Calculations on FeIr3 (space group P4/mmm) with vdW-DF-C09 yield a density of states within about 0.4 eV of the Fermi level of 1.079 states/eV per atom and a largest spin moment on one atom of 2.234 μB.
Calculations on AlScZn₃S₆ (space group #160) with PET-OMAD-S+D3(BJ) (machine-learned potential) yield a formation energy of -1.08 eV/atom.
Calculations on Cu₂Ni (space group #139) (-2.4% [110] uniaxial strain, lateral dimensions fixed) with MEAM (force field) yield a lowest optical phonon at the zone centre (negative if imaginary) of 139.2 cm⁻¹.
With PET-OMAD-S (machine-learned potential), we obtain for ZrTe₄ (space group #124) a shear modulus (Hill average) of 22.54 GPa, a Young's modulus (Hill average) of 54.52 GPa, an elastic constant C11 of 77.11 GPa, an elastic constant C12 of 9.47 GPa, an elastic constant C13 of 7.73 GPa and an elastic constant C33 of 77.43 GPa.
Calculations on PtTe (space group #160) with SevenNet-0 (machine-learned potential) yield a formation energy of -0.35 eV/atom.
Calculations on ordered Na₀.₄K₀.₆Br (space group #12) with r2SCAN yield a calculated band gap of 4.91 eV.
With HSE06, we obtain for double perovskite InBa₂SbO₆ a calculated band gap of 2.71 eV.
Calculations on IrPSe (space group #198) with OFR2 yield a formation energy of -0.70 eV/atom.
With PBEsol+D3(BJ), we obtain for MgCdZnTe2Se (space group C2) (remark: doubtful: it includes the strain energy of another functional's geometry) a formation energy of -0.51 eV/atom.
Calculations on GaAl2P2As (space group I-4m2) with PBEsol yield a transverse speed of sound in a polycrystal of 3.651 km/s and an elastic Debye temperature of 437.3 K.
With MACE-MPA-0 (machine-learned potential), we obtain for ZnCN₂ (space group #122) (P = 6 GPa) a volume of 12.3 Å³/atom. Experimentally, ZnCN2 (I-42d) at ambient pressure has a volume of 13.16 Å³/atom (293 K, diffraction).
Calculations on PdAuSn (space group F-43m) with revTPSS yield a volume of 20.5 Å³/atom.
With r2SCAN, we obtain for SnSi7 (space group R3m) a lattice constant a of 3.943 Å, a lattice constant c of 38.77 Å, a density of 3.009 g/cm³, a mean distance to the nearest neighbour of 2.376 Å, a shortest distance from Sn to its first shell of neighbours of 2.498 Å and a longest distance from Sn to its first shell of neighbours of 2.594 Å.
With HSEsol+SOC, we obtain for Pt₄Ta (space group #87) a calculated band gap of 0.00 eV.
With HSE06+D3, we obtain for alpha-N (space group #205) (P = 3 GPa) a lattice constant a of 5.036 Å, a density of 1.457 g/cm³, a mean distance to the nearest neighbour of 1.100 Å, a shortest distance from N to its first shell of neighbours of 1.100 Å, a longest distance from N to its first shell of neighbours of 1.100 Å and a change in volume of -25.10 %. Experiment gives N (cubic, Pa-3) at ambient pressure a = 5.66 Å. Experiment gives N2 (face-centred cubic, Pa-3) at ambient pressure a density of 1.026 g/cm³ (single crystal).
Calculations on Y4AsP2Se (space group P2/m) (-1.5% biaxial strain in the (001) plane) with PET-OMat-S (machine-learned potential) yield an energy relative to the unstrained cell of 4.781 meV/atom and a mean in-plane stress, positive in tension of -2.201 GPa.